## modified-fluorite ruthenium dioxide, Si at the O position, doped with 6.25% silicon
r2SCAN results
a: 4.909 Å
average of the 3 shortest interatomic distances from the doping site: 2.064 Å
relative change in volume per atom: 4.450 %

## D03-ordered triiron aluminide, Sb at the Fe position (next to 8 Fe), 1-in-24 replacement
PBEsol results
a: 5.690 Å
average of the 8 shortest interatomic distances from the doping site: 2.518 Å
relative change in volume per atom: 1.694 %

## Y2PdGa (P21/m), Au substituting for Pd, 1 in 8
r2SCAN results
a: 5.930 Å
lattice parameter b: 4.490 Å
c-axis lattice parameter: 7.511 Å
average of the 9 shortest interatomic distances from the doping site: 3.006 Å
relative change in volume per atom: 0.518 %

## Fe3Mn (P4/mmm), Cr at the Mn position, doped with 12.5% chromium
PBEsol results
remark: doubtful
a: 2.772 Å
c-axis lattice parameter: 5.616 Å
average of the 8 shortest interatomic distances from the doping site: 2.407 Å
relative change in volume per atom: 0.323 %

## SnPd7P2 (Fmmm), Au at the Pd position (12-fold site), 1-in-21 replacement
r2SCAN results
a: 5.692 Å
lattice parameter b: 5.644 Å
c-axis lattice parameter: 19.48 Å
average of the 12 shortest interatomic distances from the doping site: 2.881 Å
relative change in volume per atom: 0.801 %

## Sn3Si5 (Fmm2), P at the Si position (site 3 of 3), 1-in-20 replacement
r2SCAN results
a: 8.261 Å
lattice parameter b: 8.312 Å
c-axis lattice parameter: 11.65 Å
average of the 4 shortest interatomic distances from the doping site: 2.474 Å
relative change in volume per atom: -0.319 %

## Sc3Al3N2O6 (C2/m)
HSE06 results
a: 10.25 Å
lattice parameter b: 5.924 Å
c-axis lattice parameter: 6.000 Å

## CdO (Fm-3m), Ge substituting for Cd, 1 in 16
r2SCAN results
a: 4.705 Å
average of the 6 shortest interatomic distances from the doping site: 1.961 Å
relative change in volume per atom: -0.046 %

## RuPdP (F-43m)
r2SCAN results
a: 5.562 Å

## HfCr2CaO6 (R3), Ni at the Cr position (site 1 of 2), 1-in-8 replacement
r2SCAN results
a: 5.290 Å
c-axis lattice parameter: 13.62 Å
average of the 6 shortest interatomic distances from the doping site: 2.066 Å
relative change in volume per atom: -0.220 %

## AuPd3Ca (Imma)
r2SCAN results
a: 5.287 Å
lattice parameter b: 7.447 Å
c-axis lattice parameter: 9.490 Å

## Ge2Si3C5 (P1), Ga at the Ge position (next to 1 C), 1-in-8 replacement
r2SCAN results
a: 3.051 Å
lattice parameter b: 4.510 Å
c-axis lattice parameter: 8.549 Å
mean nearest-neighbor distance d_NN of the dopant site: 1.984 Å
relative change in volume per atom: -0.193 %

## Zn4Mg (C2/m), In at the Zn position (site 1 of 2), 1-in-24 replacement
PBEsol results
a: 8.686 Å
lattice parameter b: 4.084 Å
c-axis lattice parameter: 6.146 Å
average of the 12 shortest interatomic distances from the doping site: 2.919 Å
relative change in volume per atom: 2.636 %

## ZnCuF5 (C2/c)
HSE06 results
remark: not the ground state
a: 8.352 Å
lattice parameter b: 6.142 Å
c-axis lattice parameter: 7.265 Å

## AuAgRb2H6 (I4/mmm), Pt at the Au position, 1-in-4 replacement
r2SCAN results
a: 5.828 Å
c-axis lattice parameter: 9.104 Å
average of the 4 shortest interatomic distances from the doping site: 1.666 Å
relative change in volume per atom: -4.214 %

## Ba5Bi2P (P-1)
r2SCAN results
a: 8.128 Å
lattice parameter b: 9.285 Å
c-axis lattice parameter: 10.35 Å

## Bi2S3O12 (C2/c)
r2SCAN results
a: 17.42 Å
lattice parameter b: 6.807 Å
c-axis lattice parameter: 8.348 Å
angle between the a and c axes of the conventional cell: 101.5 deg
experimental value: a = 17.338, b = 6.778, c = 8.31 Å (X-ray powder diffraction, on the paper's own axes)

## Ga4ZnIr3Ca2 (P-4m2)
r2SCAN results
a: 4.096 Å
c-axis lattice parameter: 10.82 Å

## ReMoW2S8 (Imm2)
r²SCAN+rVV10 results
a: 3.162 Å
lattice parameter b: 24.88 Å
c-axis lattice parameter: 5.506 Å

## VNiGa2 (P4/mmm)
r2SCAN results
a: 2.722 Å
c-axis lattice parameter: 6.935 Å
crystallographic density D_x: 8.052 g/cc
mean nearest-neighbor separation: 2.541 Å
minimum interatomic distance: 2.489 Å

## Pt3SrP (C2/m), Ba at the Sr position, 1-in-6 replacement
r2SCAN results
a: 8.358 Å
lattice parameter b: 8.348 Å
c-axis lattice parameter: 5.370 Å

## Pb3SSeTe (P3m1), Br substituting for Se (site 2 of 2), 1 in 6
r2SCAN results
a: 4.442 Å
c-axis lattice parameter: 21.38 Å
average of the 6 shortest interatomic distances from the doping site: 3.274 Å
relative change in volume per atom: 0.908 %

## Cu2SrO3 (Cmmm), F at the O position (3-fold site), doped with 8.33% fluorine
r2SCAN results
a: 3.981 Å
lattice parameter b: 11.49 Å
c-axis lattice parameter: 3.492 Å
average of the 3 shortest interatomic distances from the doping site: 2.073 Å
relative change in volume per atom: 0.920 %

## Sc6S5 (C2/m)
r2SCAN results
a: 6.310 Å
lattice parameter b: 10.92 Å
c-axis lattice parameter: 6.320 Å
crystallographic density D_x: 3.479 g/cc
mean nearest-neighbor separation: 2.541 Å
angle between the a and c axes of the conventional cell: 109.5 deg

## KGeF2Cl (P21/m)
HSE06 results
a: 5.676 Å
lattice parameter b: 6.036 Å
c-axis lattice parameter: 7.285 Å
crystallographic density D_x: 2.585 g/cc
mean nearest-neighbor separation: 2.123 Å
angle between the a and c axes of the conventional cell: 107.6 deg

## In7As4Sb3 (R3), Ge at the As position (site 2 of 2), 1-in-8 replacement
r2SCAN results
a: 11.76 Å
c-axis lattice parameter: 10.95 Å
average of the 4 shortest interatomic distances from the doping site: 2.619 Å
relative change in volume per atom: -0.051 %

## Mn4C (Pm-3m), P substituting for C, 1 in 7
r2SCAN results
a: 4.066 Å
average of the 6 shortest interatomic distances from the doping site: 2.257 Å
relative change in volume per atom: 10.22 %

## orthorhombic LaInO3 (Pnma), Ge substituting for In, 1 in 8
r2SCAN results
a: 5.928 Å
lattice parameter b: 8.222 Å
c-axis lattice parameter: 5.724 Å
average of the 6 shortest interatomic distances from the doping site: 1.984 Å
relative change in volume per atom: -0.902 %

## SnCdS2 (P63mc)
HSE06 results
a: 4.040 Å
c-axis lattice parameter: 15.12 Å
crystallographic density D_x: 4.589 g/cc
mean nearest-neighbor separation: 2.593 Å
minimum interatomic distance: 2.522 Å

## half-Heusler CoNbGe
HSE06 results
a: 5.636 Å
crystallographic density D_x: 8.330 g/cc
mean nearest-neighbor separation: 2.440 Å
Ge–neighbour distance averaged over the 4 closest atoms: 2.440 Å

## Ir4MgSr2Ge3 (P-4m2)
r2SCAN results
a: 4.226 Å
c-axis lattice parameter: 10.61 Å

## CuPd8Ge2 (Immm)
r2SCAN results
a: 4.037 Å
lattice parameter b: 6.983 Å
c-axis lattice parameter: 11.57 Å
crystallographic density D_x: 10.80 g/cc
mean nearest-neighbor separation: 2.583 Å
minimum interatomic distance: 2.574 Å